Calculated properties

| Formula | Symmetry | Theory | Result | lab value |
|---|---|---|---|---|
| cubic Cs$_2$LiBiF$_6$ | Fm-3m, cubic | r2SCAN | electric field gradient V$_{zz}$ at Cs 0.00 ×10²¹ V/m²; electric field gradient V$_{zz}$ at Li 0.00 ×10²¹ V/m²; electric field gradient V$_{zz}$ at Bi 0.00 ×10²¹ V/m²; electric field gradient V$_{zz}$ at F 5.71 ×10²¹ V/m²; asymmetry parameter of the electric field gradient at F 0.00 | - |
| triclinic BaO$_6$H$_4$ | P1, triclinic | r2SCAN shifted to the HSE06 gap | principal refractive index at 589 nm (axis inclined 26° to c) 1.59; index of refraction at 589 nm along a principal axis tilted 34° from b 1.61; index of refraction at 49° to the a-axis for a wavelength of 589 nm 1.67 | - |
| cubic Fe$_7$Zn | Fm-3m, cubic | r2SCAN | imaginary part of the interband dielectric function at 3 eV 13; imaginary part of the interband dielectric function at 5 eV 5.0 | - |
| rhombohedral In$_3$Zr$_3$TiSe$_8$ | R-3m, rhombohedral | r2SCAN+rVV10 | mass density 5.67 g/cm3 | - |
| tetragonal Ni$_9$SnSi$_2$ | P4/mmm, tetragonal | r2SCAN | volume magnetization μ$_{0M}$ 0.042 T; Fermi-level spin polarization -52 % | - |
| cubic OsBe$_4$Si | F-43m, cubic | r2SCAN | minimum Be–Be interatomic distance 2.12 Å; NN Be–Si separation 2.49 Å; NN Os–Be separation 2.49 Å | - |
| monoclinic Cu$_2$MnSnTe$_2$S$_2$ | C2, monoclinic | r2SCAN | K/μ 2.61; speed of sound (longitudinal) 4.10 km/s; transverse elastic wave velocity v$_t$ 2.06 km/s; mean sound velocity v$_m$ 2.31 km/s; Debye temperature 237 K; κ$_L$,min 0.54 W m-1 K-1 | - |
| rhombohedral CaScAu$_4$Zn$_2$ | R-3m, rhombohedral | r2SCAN | optical dielectric constant (real part, 633 nm) -8.2; imaginary permittivity ε″ at 633 nm 9.7 | - |
| La6Pt2In | C2/m | r2SCAN | electric field gradient V$_{zz}$ at In -2.48 ×10²¹ V/m²; asymmetry parameter of the electric field gradient at In 0.20; In NQCC (absolute value) 46.4 MHz; highest nuclear quadrupole resonance frequency of indium 7.70 MHz | - |
| trigonal BaCaAu$_2$Zn$_2$ | P-3m1, trigonal | r2SCAN | CIELAB lightness L* 81; a* 1; colour coordinate b* -4; CIELAB chroma C* 4 | - |
| RbHg₂UCl₆ | P3̄m1 | r2SCAN+rVV10 | cell volume per atom 34.5 Å³/atom | - |
| Cs2PmTbO4 | P2/m | r2SCAN | effective mass of electrons 0.52 m0 | - |
| orthorhombic Sr$_2$MgWN$_4$ | Pmmn, orthorhombic | HSE06 | calculated direct band gap 2.69 eV; calculated band gap with SOC 2.69 eV; calculated minimum direct band gap with spin-orbit coupling 2.69 eV | - |
| monoclinic Rb$_3$BaBi(P$_2$O$_7$)$_2$ | P2$_1$, monoclinic | r2SCAN | cell volume per atom 16.8 Å³/atom | volume = 16.76 Å³/atom (273 K, diffraction) |
| orthorhombic Y$_6$Ag$_5$Bi | Immm, orthorhombic | r2SCAN | electronic density of states N(E$_F$) with SO coupling 0.69 per eV per atom | - |
| hexagonal ScInS$_2$ | P6$_3$/mmc, hexagonal | r2SCAN | ⟨V$_{Bader}$⟩(Sc) 10.2 Å3; ⟨V$_{Bader}$⟩(In) 25.7 Å3; ⟨V$_{Bader}$⟩(S) 27.1 Å3 | - |